DFT results

- YNbO4 (P2/c): PBEsol volume 12.0 Å³ per atom [measured: YNbO4 (C2/c): volume = 12.22 Å³/atom (diffraction)]
- C1b MnNiSb: CHGNet 0.3.0 (machine-learned potential) bulk modulus 89 GPa